Computed values

Calculations on trigonal VMoP2 [P3m1, no. 156] with PBEsol yield an electronic DOS in a window of about ±0.4 eV centered on the Fermi energy of 0.500 states/eV per atom, a maximum phonon frequency at Γ (simulation cell) of 455.7 cm^-1 and a configurational energy (P63/mmc ordering taken as zero) of 44.79 meV atom⁻¹. With PBEsol+SOC, we obtain for monoclinic Mg2Al2FeS6 [C2/m, no. 12] an electronic DOS in a window of about ±0.4 eV centered on the Fermi energy of 0.343 states/eV per atom, a highest spin magnetic moment among all atomic sites of 3.336 Bohr magnetons and a maximum absolute site-resolved orbital moment m_orb of 0.127 Bohr magnetons. With rSCAN, we obtain for monoclinic HfZr2PdNi3Sb4 [Pm, no. 6] an electronic DOS in a window of about ±0.4 eV centered on the Fermi energy of 0.448 states/eV per atom. With BEEF-vdW, we obtain for triclinic As9Se4S2 [P-1, no. 2] an electronic DOS in a window of about ±0.4 eV centered on the Fermi energy of 0.325 states/eV per atom. Calculations on hexagonal AgCuIn [P-6m2, no. 187] with r2SCAN+rVV10 yield an electronic DOS in a window of about ±0.4 eV centered on the Fermi energy of 0.226 states/eV per atom. Calculations on Sr7In3O2 [Cmmm] with PBEsol yield an electronic DOS in a window of about ±0.4 eV centered on the Fermi energy of 0.478 states/eV per atom. With r²SCAN, we obtain for trigonal NbGeC2 [P3m1, no. 156] (+2% (0001) biaxial strain, out-of-plane dimension fixed) an electronic DOS in a window of about ±0.4 eV centered on the Fermi energy of 0.305 states/eV per atom, a ΔE vs. the undeformed cell of 13.47 meV atom⁻¹ and a mean in-plane stress (negative in compression) of 8.079 GPa. Calculations on Y4Co2Sn5 [C2/m] (+1% biaxial strain in the (010) plane, other dimensions held) with HSE06 yield an electronic DOS in a window of about ±0.4 eV centered on the Fermi energy of 0.434 states/eV per atom, a ΔE vs. the undeformed cell of 2.744 meV atom⁻¹ and a mean in-plane stress (negative in compression) of 1.829 GPa. Calculations on monoclinic MoReS2Te2 [Cm, no. 8] (sheared by +1.2% between the [001] and [010] axes) with HSE03 yield an electronic DOS in a window of about ±0.4 eV centered on the Fermi energy of 0.180 states/eV per atom. With rVV10, we obtain for trigonal TaWSSe3 [P-3m1, no. 164] (pressure: 2 GPa) an electronic DOS in a window of about ±0.4 eV centered on the Fermi energy of 0.348 states/eV per atom. With HSE06, we obtain for trigonal HfNb4Se7Te3 [P3m1, no. 156] an electronic DOS in a window of about ±0.4 eV centered on the Fermi energy of 0.409 states/eV per atom. Calculations on orthorhombic Pt5Ni3 [Cmmm, no. 65] (FM ordering) with WC yield an electronic DOS in a window of about ±0.4 eV centered on the Fermi energy of 1.520 states/eV per atom, a spin polarization near the Fermi level of -27.02 % and a highest spin magnetic moment among all atomic sites of 0.637 Bohr magnetons. Calculations on tetragonal Co2NiIn3 [I4/mmm, no. 139] (I4/mmm ordered phase, 56% dissimilar pairs) with MS1 yield an electronic DOS in a window of about ±0.4 eV centered on the Fermi energy of 0.390 states/eV per atom, a spin polarization near the Fermi level of -21.17 % and a highest spin magnetic moment among all atomic sites of 1.365 Bohr magnetons. With PBEsol, we obtain for monoclinic Pt10NiPd [P2/m, no. 10] an electronic DOS in a window of about ±0.4 eV centered on the Fermi energy of 1.143 states/eV per atom, a spin polarization near the Fermi level of -4.01 % and a highest spin magnetic moment among all atomic sites of 0.366 Bohr magnetons. Calculations on orthorhombic Mn3Sn2 [Pnma, no. 62] (sheared by +5.4% between the [100] and [010] axes) with N12 yield an electronic DOS in a window of about ±0.4 eV centered on the Fermi energy of 1.035 states/eV per atom, a spin polarization near the Fermi level of -1.24 % and a highest spin magnetic moment among all atomic sites of 2.307 Bohr magnetons. Experiment gives unstrained Mn3Sn2 (Pnma) an ordered moment of 2.3 μB (powder, for Mn, neutron diffraction at low temperature). With HSE12s, we obtain for tetragonal Ti2MnCdC [P4/mmm, no. 123] (remark: doubtful: a missing or small moment may come from starting with too little spin, or none) an electronic DOS in a window of about ±0.4 eV centered on the Fermi energy of 0.497 states/eV per atom. Calculations on monoclinic ordered Hf0.75Zr0.25Ru [C2/m, no. 12] with HISS yield an electronic DOS in a window of about ±0.4 eV centered on the Fermi energy of 0.127 states/eV per atom. With PBEsol, we obtain for tetragonal ordered In4.5Ga0.5Pb [P4/mmm, no. 123] ((010) biaxial strain, ε = +1%) an electronic DOS in a window of about ±0.4 eV centered on the Fermi energy of 0.479 states/eV per atom and a mean in-plane stress (negative in compression) of 0.782 GPa. Calculations on monoclinic PbHg3Te4 [Pm, no. 6] with rMS-RPBEl (remark: doubtful: a label or description may not fit the structure that was computed) yield an electronic DOS in a window of about ±0.4 eV centered on the Fermi energy of 0.228 states/eV per atom. Calculations on rhombohedral Nb2Co3NiSi6 [R3m, no. 160] with PBEsol yield an electronic DOS in a window of about ±0.4 eV centered on the Fermi energy of 0.384 states/eV per atom. Calculations on Ca4Ir4Ga2SiGe [I4mm] with HSE06 yield an electronic DOS in a window of about ±0.4 eV centered on the Fermi energy of 0.344 states/eV per atom. Calculations on monoclinic Ti2SnPtS8 [P2/m, no. 10] ((001) biaxial strain, ε = -1%) with rev-vdW-DF2 yield an electronic DOS in a window of about ±0.4 eV centered on the Fermi energy of 0.264 states/eV per atom, a ΔE vs. the undeformed cell of 1.853 meV atom⁻¹ and a mean in-plane stress (negative in compression) of -1.393 GPa. Calculations on orthorhombic FePtNi14 [Amm2, no. 38] with HSE06 yield an electronic DOS in a window of about ±0.4 eV centered on the Fermi energy of 0.279 states/eV per atom, a spin polarization near the Fermi level of -17.94 % and a highest spin magnetic moment among all atomic sites of 3.374 Bohr magnetons. With PBEsol, we obtain for tetragonal PbVO2H [P4/mmm, no. 123] an electronic DOS in a window of about ±0.4 eV centered on the Fermi energy of 0.495 states/eV per atom and a highest spin magnetic moment among all atomic sites of 0.921 Bohr magnetons.